At the HSE06 level, Al9InSb10 [P1, #1] shows a theoretical widest DOS gap near the Fermi level EF of 1.682 eV and a theoretical electronic gap between occupied and empty levels of 1.682 eV.

According to HSE06, a Cl dopant on a Se site (next to 4 Hg) in Hg2Se3Zn [P3m1, #156] (1/12 substitution) has a theoretical widest DOS gap near the Fermi level EF of 0.317 eV and a theoretical electronic gap between occupied and empty levels of 0.000 eV.

At the HSE06 level, MgPb3S4 [C2/m, #12] shows a theoretical widest DOS gap near the Fermi level EF of 0.578 eV and a theoretical electronic gap between occupied and empty levels of 0.578 eV.

At the LDA level, a Br dopant on a S site (next to 2 Te and 1 Zr) in a sheet of S4TeZr (1/48 substitution) (remark: doubtful: the cells may differ in a second way, such as a distortion that only some of them made, so their differences needn't come from the stated change) shows a theoretical widest DOS gap near the Fermi level EF of 1.257 eV and a theoretical electronic gap between occupied and empty levels of 0.000 eV.

According to DD-PBE0, β-NOTa [P21/c, #14] has a theoretical widest DOS gap near the Fermi level EF of 2.957 eV and a theoretical electronic gap between occupied and empty levels of 2.957 eV. When it is measured, the band gap is 2.5 eV (approximate value).

At the r2SCAN level, a neutral Cu interstitial in In2Ga2S3Se3 [R3] (40-atom cell) shows a theoretical widest DOS gap near the Fermi level EF of 0.204 eV and a theoretical electronic gap between occupied and empty levels of 0.000 eV.

At the SCAN+rVV10 level, HgSe4SnTl2 [I-42m, #121] shows a theoretical widest DOS gap near the Fermi level EF of 1.007 eV and a theoretical electronic gap between occupied and empty levels of 1.007 eV. In the lab, it shows a band gap of 1.26 eV.

According to RS-DDH, SrLaCuTe3 [P-1] has a theoretical widest DOS gap near the Fermi level EF of 1.196 eV and a theoretical electronic gap between occupied and empty levels of 1.196 eV.

According to HSE06, a neutral vacant As site (site 1 of 3) in Al5As3GaP3 [Pmm2, #25] (supercell size: 24 atoms) has a theoretical widest DOS gap near the Fermi level EF of 1.052 eV and a theoretical electronic gap between occupied and empty levels of 0.000 eV.

According to CAM-B3LYP, Br2Cl2Mn [P-1, #2] has a theoretical widest DOS gap near the Fermi level EF of 3.929 eV, a theoretical electronic gap between occupied and empty levels of 3.929 eV and a maximum local spin moment of 3.481 Bohr magnetons.

At the AM05 level, As4BeCdSi2 [I-4, #82] shows a theoretical widest DOS gap near the Fermi level EF of 1.093 eV and a theoretical electronic gap between occupied and empty levels of 1.093 eV.

According to r²SCAN+rVV10, a neutral Sn-on-Sr antisite in SrSnSeTe [Pmm2] (32-atom cell) has a theoretical widest DOS gap near the Fermi level EF of 0.471 eV and a theoretical electronic gap between occupied and empty levels of 0.471 eV.

According to HSE06, a neutral vacant Y site (site 2 of 3) in I10RuY6 [P-1, #2] (supercell size: 34 atoms) has a theoretical widest DOS gap near the Fermi level EF of 0.810 eV, a theoretical electronic gap between occupied and empty levels of 0.651 eV, a net μ_spin per cell of 3 Bohr magnetons and a maximum local spin moment of 0.251 Bohr magnetons.

According to HISS, Gd substituting for Ba (site 1 of 3) in Ba5Ta4O15 [P-3m1] (1 in 5) (remark: doubtful: the cell isn't fully relaxed) has a theoretical widest DOS gap near the Fermi level EF of 4.980 eV, a theoretical electronic gap between occupied and empty levels of 0.000 eV, a net μ_spin per cell of 7 Bohr magnetons and a maximum local spin moment of 6.980 Bohr magnetons. In the lab, undoped Ba5Ta4O15 (hexagonal layered perovskite, P-3m1) shows an optical gap of 3.97 eV (powder, 298 K, UV-vis diffuse reflectance).

According to r2SCAN, a neutral vacant Zn site (site 2 of 2) in CdHgSe4Zn2 [Pm, #6] (supercell size: 32 atoms) has a theoretical widest DOS gap near the Fermi level EF of 0.978 eV and a theoretical electronic gap between occupied and empty levels of 0.000 eV.

According to HSE06+D3(BJ), Br6Ga2Pb [R3, #146] has a theoretical widest DOS gap near the Fermi level EF of 3.409 eV and a theoretical electronic gap between occupied and empty levels of 3.409 eV.

According to HSE06, CrO8Rb3 [I-42m, #121] has a theoretical widest DOS gap near the Fermi level EF of 4.000 eV, a theoretical electronic gap between occupied and empty levels of 4.000 eV and a maximum local spin moment of 1.233 Bohr magnetons.

According to HSE12s, pyrochlore Ca2O7Ta2 has a theoretical widest DOS gap near the Fermi level EF of 3.810 eV and a theoretical electronic gap between occupied and empty levels of 3.810 eV.

At the HSE06 level, Ge substituting for Al (site 3 of 3) in In2Ga2Al3N7 [Cm] (1 in 6) shows a theoretical widest DOS gap near the Fermi level EF of 1.979 eV and a theoretical electronic gap between occupied and empty levels of 0.000 eV.

According to DD-RSH-CAM, Cs2ScCl5 [P4/mmm] has a theoretical widest DOS gap near the Fermi level EF of 7.589 eV and a theoretical electronic gap between occupied and empty levels of 7.589 eV.

According to r2SCAN, Hg2MgTe3 [Cm, #8] has a theoretical widest DOS gap near the Fermi level EF of 0.720 eV and a theoretical electronic gap between occupied and empty levels of 0.720 eV.

At the B3LYP level, Cd6STe5 [C222, #21] shows a theoretical widest DOS gap near the Fermi level EF of 1.748 eV and a theoretical electronic gap between occupied and empty levels of 1.748 eV.

At the HSE12 level, a neutral vacant Rb site (site 1 of 3) in FrRb3Se2 [P-4m2, #115] (supercell size: 24 atoms) shows a theoretical widest DOS gap near the Fermi level EF of 2.486 eV, a theoretical electronic gap between occupied and empty levels of 0.000 eV, a net μ_spin per cell of 1 Bohr magnetons and a maximum local spin moment of 0.196 Bohr magnetons.

According to HISS, a Ta dopant on a Lu site in zircon-type LuO4V (1/6 substitution) (remark: doubtful) has a theoretical widest DOS gap near the Fermi level EF of 2.950 eV. In experiments on undoped LuO4V (I41/amd), the band gap is 3.76 eV (optical absorption).

According to HSE06, a Cd dopant on a Tl site (6-fold site) in AgF6NaTl2 [R3, #146] (1/6 substitution) has a theoretical widest DOS gap near the Fermi level EF of 2.223 eV, a theoretical electronic gap between occupied and empty levels of 2.223 eV, a net μ_spin per cell of 1 Bohr magnetons and a maximum local spin moment of 0.641 Bohr magnetons.

According to HSE06, Zn substituting for Tl in Tl2AlF5 [Cmcm] (1 in 8) has a theoretical widest DOS gap near the Fermi level EF of 2.844 eV, a theoretical electronic gap between occupied and empty levels of 1.809 eV, a net μ_spin per cell of 1 Bohr magnetons and a maximum local spin moment of 0.221 Bohr magnetons.

At the LDA level, a neutral In antisite on the Al site (site 3 of 3) in Al3Ga4InSe8 [P3m1, #156] (supercell size: 64 atoms) shows a theoretical widest DOS gap near the Fermi level EF of 0.996 eV and a theoretical electronic gap between occupied and empty levels of 0.996 eV.

According to DD-RSH-CAM, orthorhombic FeSi2 has a theoretical widest DOS gap near the Fermi level EF of 1.506 eV and a theoretical electronic gap between occupied and empty levels of 1.506 eV. When it is measured, the band gap is 0.88 eV (thermal gap extrapolated to 0 K, intrinsic range, resistivity vs temperature).

At the HSE12s level, an I dopant on a Br site in Bi2BrS4Sc [C2/m, #12] (1/6 substitution) (remark: doubtful: the step to a band edge, which was taken from another method's bands, may not hold here) shows a theoretical widest DOS gap near the Fermi level EF of 2.791 eV and a theoretical electronic gap between occupied and empty levels of 2.791 eV.

According to PBEsol, BeAl6P2As5 [C2] (close pair) (remark: doubtful: the cell, or its vacuum, may be too small for this result) has a theoretical widest DOS gap near the Fermi level EF of 0.991 eV.

At the evGW0@r²SCAN level, Pt2SSe7Sn2 [P1, #1] shows a theoretical widest DOS gap near the Fermi level EF of 1.187 eV and a theoretical electronic gap between occupied and empty levels of 1.187 eV.

At the HSE06 level, BiFSrZn [P4/nmm, #129] shows a theoretical widest DOS gap near the Fermi level EF of 0.482 eV and a theoretical electronic gap between occupied and empty levels of 0.482 eV.